DFT results

Task: estimate the r²SCAN result for the alpha-bismuth(0001) surface (7.8 Å film) (remark: doubtful).
Answer: work function 4.19 eV
Measurements on Bi (rhombohedral, R-3m) find a work function of 4.34 eV.

Q: What does HSE06 give for the NaCO2(001) surface (P21/c, monoclinic) (20.8 Å film) (remark: doubtful)?
A: The work function is 4.52 eV.

Task: estimate the PBE+D4 result for a two-dimensional crystal of ordered InAlSe1.5Te1.5 (Pm, monoclinic) (1 layer) (remark: doubtful).
Answer: work function 5.03 eV

Q: What does PBEsol give for the TaWGe2Si2(100) surface (C2/m, monoclinic) (12.3 Å film)?
A: The work function is 4.30 eV.

Task: estimate the revPBE result for the (001) face of aurostibite (gold diantimonide) (6.8 Å film).
Answer: work function 4.29 eV

Q: What does LDA give for the NaCrSSe(11-20) surface (R3m, rhombohedral) (7.4 Å film)?
A: The work function is 4.10 eV.

Q: What does r²SCAN give for the TaNbC(11-20) surface (P3m1, trigonal) (6.2 Å film)?
A: The work function is 3.43 eV.

Task: estimate the r²SCAN result for the TiAu2(001) surface (I4/mmm, tetragonal) (16.9 Å film) (remark: doubtful).
Answer: work function 5.09 eV

Task: estimate the AM05 result for the (010) surface of WMoSi4 (Cmmm) (7.9 Å film).
Answer: work function 4.31 eV

Q: What does LDA give for the (10-10) surface of Zr2CN (R-3m) (3.8 Å film)?
A: The work function is 2.98 eV.

Task: estimate the LDA result for the niobium phosphide(11-20) surface (P-6m2, hexagonal) (6.7 Å film).
Answer: work function 4.35 eV

Q: What does LDA give for Pb substituting for Ga in a sheet of InGaS2 (1 in 9) (remark: doubtful)?
A: The work function is 5.39 eV.

Task: estimate the BLYP result for the (111) surface of LuIn3 (Pm-3m) (7.8 Å film).
Answer: work function 3.36 eV

Task: estimate the PBE result for the ordered PtS0.5SeTe0.5(010) surface (Cm, monoclinic) (5.7 Å film).
Answer: work function 5.07 eV

Q: What does PBEsol give for the FeCoNi(100) surface (I4mm, tetragonal) (3.7 Å film)?
A: The work function is 4.44 eV.

Task: estimate the PBEsol+SOC result for a (111)-cut slab of ordered Mg0.25Cd0.75 (about 10 Å thick).
Answer: work function 4.03 eV

Q: What does PBE give for the (100) surface of CeCo2Si2 (I4/mmm) (3.9 Å film)?
A: The work function is 3.93 eV.

Task: estimate the r²SCAN result for a sheet of C (Fmmm) (1 layer) (remark: doubtful).
Answer: work function 4.31 eV
Experimentally, C (graphene, P63/mmc) has a work function of 4.34 eV (monolayer, film).

Task: estimate the optB88-vdW result for the zirconium diphosphide(010) surface (Pnma, orthorhombic) (3.5 Å film).
Answer: work function 4.42 eV

Task: estimate the PBEsol result for the ThTl3(111) surface (Pm-3m, cubic) (11.0 Å film).
Answer: work function 3.76 eV

Task: estimate the LDA result for a neutral missing antimony atom in a sheet of BiSbSe3 (35-atom cell).
Answer: work function 5.69 eV

Task: estimate the PBE result for the (010) surface of Si6C3SnGe2 (Cm) (5.4 Å film).
Answer: work function 5.14 eV

Q: What does PBEsol give for the (110) surface of TiTaSi4 (F222) (4.1 Å film)?
A: The work function is 4.18 eV.

Task: estimate the WC result for the (001) surface of MnP-type NiSi (Pnma) (8.4 Å film).
Answer: work function 4.34 eV
In experiments on NiSi (Pnma), the work function is 4.82 eV.

Q: What does r²SCAN give for a two-dimensional crystal of NbMoS4 (Cm, monoclinic) (1 layer)?
A: The work function is 6.18 eV.

Task: estimate the LDA result for the PtSTe(11-20) surface (P3m1, trigonal) (9.6 Å film).
Answer: work function 5.24 eV

Task: estimate the PBE result for a (110)-cut slab of boron phosphide (about 10 Å thick, with Sb for the outermost P).
Answer: work function 3.89 eV

Task: estimate the PBE result for the (100) surface of orthorhombic MnP (Pnma) (7.8 Å film).
Answer: work function 4.84 eV

Q: What does PBEsol give for the PdNiSi(11-20) surface (P3m1, trigonal) (7.9 Å film)?
A: The work function is 4.95 eV.

Task: estimate the LDA result for a sheet of Ti2S2Se (P-3m1) (2 layers).
Answer: work function 4.94 eV

Task: estimate the PBE result for the (001) surface of MoSi2-type Au2Al (I4/mmm) (13.1 Å film).
Answer: work function 4.78 eV

Q: What does PBEsol give for the (11-20) surface of ScBC (P63/mmc) (5.8 Å film)?
A: The work function is 3.53 eV.